Simulation summary

A sheet of WMoS4 was studied in hybrid DFT (HSE06), where its calculated widest gap near the Fermi level equals 2.287 eV and its calculated gap between filled and empty levels equals 2.287 eV.
Within DFT-PBE, a nitrogen atom occupying an oxygen lattice site (NO) in spinel zinc gallium oxide (12.5% N substitution) is found to have a calculated widest gap near the Fermi level of 1.611 eV and a calculated gap between filled and empty levels of 0.000 eV.
A neutral tin monovacancy (VSn) (next to 3 S and 3 Se) in trigonal SnSSe (P3m1, No. 156) (36-atom host supercell) was studied in PBE+D3(BJ) (remark: doubtful: the moment doesn't fit the electron count, so bands are partly filled on this k-mesh), where its calculated widest gap near the Fermi level equals 0.266 eV and its calculated gap between filled and empty levels equals 0.000 eV. In experiments on SnSSe (alloy, P-3m1), the band gap is 1.59 eV (nanostructure, diffuse reflectance).
Sb substituting for Ge (site 1 of 3) in Ge3Si7 (Cm) (1 in 9) was studied in GFN1-xTB (tight binding), where its calculated widest gap near the Fermi level equals 0.345 eV and its calculated gap between filled and empty levels equals 0.000 eV. Measurements on Si0.70Ge0.30 (alloy, amorphous) find an optical gap of 1.5 eV (film, hydrogenated (a-Si1-xGex:H)).
Within PBE0, a neutral tin self-interstitial (Sn<sub>i</sub>) in monoclinic SnGe<sub>2</sub>Si<sub>3</sub>N<sub>8</sub> (Pm, No. 6) (42-atom host supercell) is found to have a calculated widest gap near the Fermi level of 3.261 eV and a calculated gap between filled and empty levels of 3.261 eV.
A neutral tellurium-on-lead antisite (TePb) (site 2 of 3) in triclinic Pb<sub>5</sub>CdTe<sub>6</sub> (P-1, No. 2) (24-atom host supercell) was studied in hybrid DFT (HSE06), where its calculated widest gap near the Fermi level equals 1.064 eV and its calculated gap between filled and empty levels equals 1.064 eV.
Within DFT (r2SCAN), HfTiO4 (I-4m2) is found to have a calculated widest gap near the Fermi level of 2.671 eV and a calculated gap between filled and empty levels of 2.671 eV. As measured, HfTiO4 (orthorhombic, Pbcn) has an optical gap of 3.42 eV (film, annealed, indirect allowed transition, XPS Hf:Ti 0.38:0.62, optical absorption).
monoclinic Sc<sub>4</sub>AlN<sub>5</sub> (C2/m, No. 12) was studied in hybrid DFT (HSE06), where its calculated widest gap near the Fermi level equals 1.261 eV and its calculated gap between filled and empty levels equals 1.261 eV.
Within PBE0, a neutral hydrogen interstitial defect (H<sub>i</sub>) in rhombohedral ScAlO<sub>3</sub> (scandium orthoaluminate) (R3c, No. 161) (70-atom host supercell) is found to have a calculated widest gap near the Fermi level of 6.278 eV, a calculated gap between filled and empty levels of 1.042 eV, a net spin moment of the cell of 1 μB and a largest spin moment on one atom of 0.239 μB.
An arsenic atom occupying a tellurium lattice site (AsTe) in orthorhombic Mg<sub>2</sub>SeTe (Pmn2<sub>1</sub>, No. 31) (site fraction 1/8) was studied in DFT-PBEsol (remark: doubtful: the moment doesn't fit the electron count, so bands are partly filled on this k-mesh), where its calculated widest gap near the Fermi level equals 1.485 eV and its calculated gap between filled and empty levels equals 0.000 eV.
A neutral hydrogen monovacancy (VH) (next to 2 Ga) in orthorhombic AlGaH<sub>6</sub> (Imma, No. 74) (32-atom host supercell) was studied in PW91, where its calculated widest gap near the Fermi level equals 0.223 eV and its calculated gap between filled and empty levels equals 0.000 eV.
Within LDA (VWN), MgO (Fm-3m) is found to have a calculated widest gap near the Fermi level of 4.674 eV and a calculated gap between filled and empty levels of 4.674 eV. Experimentally, MgO (Fm-3m) has a band gap of 7.8 eV (magnesia).
A neutral oxygen monovacancy (VO) (site 3 of 6) in trigonal MgCdZn<sub>4</sub>O<sub>6</sub> (P3m1, No. 156) (36-atom host supercell) was studied in DFT (r2SCAN), where its calculated widest gap near the Fermi level equals 0.942 eV and its calculated gap between filled and empty levels equals 0.942 eV.
Within DFT-PBEsol, rhombohedral ScGaN<sub>2</sub> (R-3m, No. 166) is found to have a calculated widest gap near the Fermi level of 1.437 eV and a calculated gap between filled and empty levels of 1.437 eV.
Within DFT-PBEsol, monoclinic In<sub>2</sub>GaAl<sub>3</sub>N<sub>6</sub> (Cm, No. 8) is found to have a calculated widest gap near the Fermi level of 1.639 eV and a calculated gap between filled and empty levels of 1.639 eV.
Within hybrid DFT (HSE06), trigonal SnSi<sub>7</sub>C<sub>8</sub> (P3m1, No. 156) is found to have a calculated widest gap near the Fermi level of 1.724 eV and a calculated gap between filled and empty levels of 1.724 eV.
trigonal CdZn<sub>5</sub>O<sub>6</sub> (P3m1, No. 156) was studied in HSEsol, where its calculated widest gap near the Fermi level equals 1.558 eV and its calculated gap between filled and empty levels equals 1.558 eV.
A 2D slab of Ga<sub>4</sub>Se<sub>3</sub>S was studied in HSE06@PBE, where its calculated widest gap near the Fermi level equals 2.900 eV and its calculated gap between filled and empty levels equals 2.900 eV.
An indium atom occupying a magnesium lattice site (InMg) in tetragonal KMgScN<sub>2</sub> (P-4m2, No. 115) (site fraction 1/8) was studied in DFT (r2SCAN), where its calculated widest gap near the Fermi level equals 1.693 eV and its calculated gap between filled and empty levels equals 0.000 eV.
monoclinic Mo<sub>4</sub>SeTe<sub>7</sub> (Pm, No. 6) was studied in DFT-PBEsol, where its calculated widest gap near the Fermi level equals 0.650 eV and its calculated gap between filled and empty levels equals 0.650 eV.
Al substituting for Zn in Hg2ZnSe3 (C2) (11.1% Al) was studied in RPBE, where its calculated widest gap near the Fermi level equals 0.950 eV and its calculated gap between filled and empty levels equals 0.000 eV.
Li2H2SeO5 (P21) was studied in RPBE, where its calculated widest gap near the Fermi level equals 4.429 eV and its calculated gap between filled and empty levels equals 4.429 eV.
Within DFT-PBE, trigonal GaAlN<sub>2</sub> (P3m1, No. 156) is found to have a calculated widest gap near the Fermi level of 2.982 eV and a calculated gap between filled and empty levels of 2.982 eV.
Within mBJ, a neutral iodine self-interstitial (I<sub>i</sub>) in B1 sodium iodide (32-atom host supercell) is found to have a calculated widest gap near the Fermi level of 3.443 eV and a calculated gap between filled and empty levels of 0.991 eV. As measured, undoped NaI (Fm-3m) has a band gap of 5.9 eV (300 K, Tl-activated scintillator).
alpha-trigermanium tetranitride was studied in PBE+D3(BJ), where its calculated widest gap near the Fermi level equals 1.962 eV and its calculated gap between filled and empty levels equals 1.962 eV.
Within hybrid DFT (HSE06), Pb substituting for Cu (6-fold site) in Ba2NaAgCu2O4 (P-1) (1 in 6) is found to have a calculated widest gap near the Fermi level of 1.297 eV, a calculated gap between filled and empty levels of 1.297 eV, a net spin moment of the cell of 1 μB and a largest spin moment on one atom of 0.073 μB.
A neutral aluminum monovacancy (VAl) (4-fold site) in a sheet of H<sub>2</sub>Al<sub>2</sub>SO<sub>3</sub> (32-atom host supercell) was studied in vdW-DF-C09, where its calculated widest gap near the Fermi level equals 2.590 eV and its calculated gap between filled and empty levels equals 0.150 eV.
A nitrogen atom occupying an oxygen lattice site (NO) (next to 1 Cd and 3 In) in cubic CdZnIn<sub>4</sub>O<sub>8</sub> (F-43m, No. 216) (12.5% N substitution) was studied in B3LYP, where its calculated widest gap near the Fermi level equals 1.149 eV, its calculated gap between filled and empty levels equals 0.000 eV, its net spin moment of the cell equals 1 μB and its largest spin moment on one atom equals 0.507 μB.
Within BLYP, a sulfur atom occupying an oxygen lattice site (SO) (site 1 of 3) in orthorhombic HfTi<sub>3</sub>O<sub>8</sub> (C222, No. 21) (site fraction 1/24) is found to have a calculated widest gap near the Fermi level of 1.369 eV and a calculated gap between filled and empty levels of 1.369 eV.
tetragonal HfZrO<sub>4</sub> (hafnium zirconate) (P-4m2, No. 115) was studied in PBE0@PBE, where its calculated widest gap near the Fermi level equals 6.994 eV and its calculated gap between filled and empty levels equals 6.994 eV.
Within HSE06@PBE, a nitrogen atom occupying an oxygen lattice site (NO) (4-fold site) in M'-type yttrium orthotantalate (site fraction 1/16) is found to have a calculated widest gap near the Fermi level of 2.838 eV, a calculated gap between filled and empty levels of 2.248 eV, a net spin moment of the cell of 1 μB and a largest spin moment on one atom of 0.223 μB. In experiments on YTaO4 (P2/c), the optical gap is 5.1 eV (at an unstated temperature, from absorption and luminescence, on a powder).
Within DFT (LDA), a neutral molybdenum monovacancy (VMo) (next to 3 S and 3 Te) in a sheet of Mo<sub>3</sub>S<sub>4</sub>Te<sub>2</sub> (27-atom host supercell) is found to have a calculated widest gap near the Fermi level of 0.497 eV and a calculated gap between filled and empty levels of 0.000 eV.